{"compound": "intermetallic PdCd", "space_group": "P-6m2", "method": "CHGNet 0.3.0 (machine-learned potential)", "volume per atom [Å³/atom]": 17.9, "expt.": "PdCd (P4/mmm): volume = 16.64 Å³/atom (diffraction)"}